Simulation summary

crystal & space group & case & functional & remark & result & observed \\
\hline
PbGeH8 & #38 & at the lattice parameters of PbSnH8 & r²SCAN & - & electronic density of states near the Fermi level (within about 0.2 eV) 0.185 states/eV per atom & - \\
WMo & #65 & uniaxially strained by +1.5% along [001], zero transverse strain & PBEsol & - & average nearest-neighbour interatomic distance 2.720 angstrom; minimum distance from W to its nearest neighbors 2.720 angstrom; longest W bond length in the first coordination shell 2.753 angstrom & - \\
trigonal Se & - & -1% [11-20] uniaxial strain & PBE+D3+SOC & doubtful: it relaxed to a cell whose proportions differ from the given one's by over 8% & cell volume per atom 25 Å^3/atom & unstrained Se (P3121): volume 26.10 Å³/atom (diffraction) \\
cubic VN & - & - & PBE & - & c44 125.4 GPa; ν (Hill average) 0.284; polycrystalline longitudinal elastic wave velocity v_l 9.236 km s⁻¹; transverse elastic wave velocity in the polycrystal 5.072 km s⁻¹; θ_D from the mean sound velocity 816.1 K & Debye temperature 420 K (calorimetric); VN (Fm-3m): C44 133 GPa (film, line-focus acoustic microscopy), Poisson's ratio 0.256 (film, VRH average of measured elastic constants) \\
NiMn2S4 & #227 & - & PBEsol & - & net spin moment 0.7 μB per atom & - \\
CdZn3SSe3 & R3m & +2% uniaxial strain along [1-100], other dimensions held & r²SCAN & - & reciprocal of the direction-averaged inverse hole effective mass 0.327 m₀; elastic strain energy 2.713 meV per atom; σ_uniaxial (tensile > 0) 2.011 GPa & - \\
WSSe & #164 & P-3m1 chemical order, 14% hetero-pairs & GFN1-xTB (tight binding) & - & cell volume per atom 18 Å^3/atom & - \\
In2GaP3 & #44 & -2.4% [001] uniaxial strain & LDA & - & lowest zone-center optical phonon frequency (negative if imaginary) 67.56 cm-1 & - \\
ZrPtS4 & #12 & +1.6% [001] uniaxial strain & rVV10 & - & cell volume per atom 22 Å^3/atom & - \\
TiWAs2 & #44 & +1% (010) biaxial strain & PET-OMat-S (machine-learned potential) & - & elastic strain energy 2.162 meV per atom; avg. in-plane stress (+ = tension) 2.101 GPa & - \\
Al5P2As3 & #44 & - & r²SCAN & - & calculated min. direct gap 1.791 eV & - \\
Sc3InN4 & #221 & - & LDA & - & unit-cell parameter a 4.487 angstrom; mass density 5.620 g cm⁻³; average nearest-neighbour interatomic distance 2.243 angstrom & - \\